Simulation summary

According to AM05, Zr2MnIn (space group P4/mmm) has a computed band gap of 0.00 eV. According to PET-OMat-S (machine-learned potential), orthorhombic MnWV₆ (space group Cmmm) has a volume of 13.4 Å³/atom. At the DFT (r2SCAN) level, InGaAlN3 (space group Pmm2) (Pmm2 order with 20% unlike pairs) shows a volume of 12.3 Å³/atom. At the WC level, tetragonal BiBa₄Te₂Br (space group I4/mmm) shows a formation energy of -1.65 eV/atom. According to SCAN, tetragonal nickel germanide (space group I4/mmm) (remark: doubtful: it includes the strain energy of another functional's geometry) has an energy relative to the P213 structure of -34.68 meV/atom. According to rigid-ion Morse (force field), Ruddlesden–Popper Ti₂Sr₃O₇ (space group I4/mmm) (-1.5% biaxial strain in the (110) plane) has an energy relative to the unstrained cell of 5.601 meV/atom and a mean in-plane stress, positive in tension of -4.676 GPa. According to rVV10, orthorhombic WNb₂ZrSe₈ (space group Pmm2) has a density of states within about 0.4 eV of the Fermi level of 0.604 states/eV per atom. According to MACE-MPA-0 (machine-learned potential), rhombohedral YMg₂AsO₆ (space group R3) (R3 order with 23% unlike pairs) has a formation energy of -2.53 eV/atom. According to HSE06+BSE, hexagonal bismuth fluoride (space group P6₃/mmc) (at 7.5 GPa) has a median energy of the optical transitions of 7.362 eV. According to DFT-PBEsol, paramontroseite vanadium dioxide (space group Pnma) has a density of states within about 0.4 eV of the Fermi level of 0.512 states/eV per atom, a spin polarisation near the Fermi level of 85.89 % and a largest spin moment on one atom of 0.772 μB. At the DFT-PBEsol level, tetragonal PdNiYb₂Sb₂ (space group P4̄m2) (remark: doubtful: the cells may be in different spin or electronic states, so their differences needn't come from the stated change) shows an elastic constant C44 of 36.44 GPa. At the DFT-PBEsol level, orthorhombic hafnium orthosilicate (space group Cmmm) (-2.4% biaxial strain in the (010) plane) shows a volume of 9.7 Å³/atom. When unstrained HfSiO4 (I41/amd) is measured, the volume is 10.73 Å³/atom (diffraction). According to HSE06@PBE, a free-standing 2D crystal of Ge₃TeSeS₄ (on the lattice of Sn3TeSeS4) (remark: doubtful) has an ionization energy of 6.56 eV. According to PBEsol+D3, triclinic C₁₈H₁₂N₄ (space group P1̄) (remark: doubtful) has a hole mass (harmonic mean over directions) of 0.809 m_e. At the PBE+U level, rhombohedral Co₃Mn₂CuO₈ (space group R3̄m) shows a volume of 10.3 Å³/atom. According to hybrid DFT (HSE06), Ta2Ag9Ni (space group I4/mmm) (I4/mmm order with 56% unlike pairs) has a computed band gap of 0.00 eV. According to DFT-PBEsol, cubic InRu₂Pa (space group Fm3̄m) (+0.8% biaxial strain in the (001) plane) (remark: doubtful: the average over energy may be far from the value at the Fermi level itself, and can even change the other way) has a density of states within about 0.2 eV of the Fermi level of 0.983 states/eV per atom and a mean Fermi velocity of 1.419 10⁵ m/s. According to PET-OMat-S (machine-learned potential), monoclinic In₃Pd₄Co (space group P2/m) (+1.6% biaxial strain in the (001) plane, other dimensions held) has an energy relative to the unstrained cell of 6.496 meV/atom and a mean in-plane stress, positive in tension of 3.706 GPa. According to PET-MAD-S 1.6 (machine-learned potential), rhombohedral Cd₃Sn₂Se₃Te₂ (space group R3̄m) has a volume of 26.8 Å³/atom. According to hybrid DFT (HSE06), orthorhombic Y₂Ba₂S₅ (space group Ima2) has a computed smallest direct gap of 2.900 eV. According to WC, orthorhombic HfCaSe₃ (space group Amm2) (remark: doubtful: it includes the strain energy of another functional's geometry) has a formation energy of -1.40 eV/atom. At the DFT-PBEsol level, orthorhombic BiEu₂Sb₂ (space group Immm) shows a density of states within about 0.2 eV of the Fermi level of 1.986 states/eV per atom, a spin polarisation near the Fermi level of 82.72 % and a largest spin moment on one atom of 6.522 μB. According to SCAN+rVV10, tetragonal Fe₉PdCo₂ (space group P4/mmm) has a net magnetic moment of 2.38 μB/atom. According to DFT (r2SCAN), tetragonal HfCo₂Si₂ (space group I4/mmm) (+1% uniaxial strain along [110]) has a mean transverse strain of -0.220 %. According to r2SCAN+SOC, rhombohedral Pb₃Cd₂S₃Se₂ (space group R3̄m) has a hole mass (harmonic mean over directions) of 0.542 m_e. At the SevenNet-0 (machine-learned potential) level, BaGdO6I (space group P312) shows a formation energy of -1.96 eV/atom. At the DFT-PBEsol level, tetragonal PbPt₅Ge (space group P4/mmm) shows a density of states within about 0.2 eV of the Fermi level of 0.145 states/eV per atom, a shear modulus (Hill average) of 64.23 GPa, a Young's modulus (Hill average) of 174.4 GPa, an elastic constant C11 of 275.8 GPa, an elastic constant C12 of 191.0 GPa and an elastic constant C13 of 157.7 GPa. At the optPBE-vdW level, C8H4N2O2 (space group P21/c) shows a hole mass (harmonic mean over directions) of 2.858 m_e. At the DFT (r2SCAN) level, rhombohedral Cd₅S₄Se (space group R3m) (+1% biaxial strain in the (0001) plane, other dimensions held) shows a mean electron effective mass of 0.13 m_e. According to DFT-PBEsol, orthorhombic cadmium silicon arsenide (space group Pmn2₁) has a volume of 24.1 Å³/atom. At the PET-MAD-S 1.6 (machine-learned potential) level, tetragonal Zn₆AgBa (space group P4/mmm) shows a lowest optical phonon at the zone centre (negative if imaginary) of 13.35 cm⁻¹. According to hybrid DFT (HSE06), hexagonal Sc₂TlRbS₄ (space group P6̄m2) has a computed smallest direct gap of 3.231 eV, a shear modulus (Hill average) of 30.91 GPa, a Young's modulus (Hill average) of 77.51 GPa, an elastic constant C11 of 95.97 GPa, an elastic constant C12 of 31.66 GPa and an elastic constant C13 of 28.36 GPa.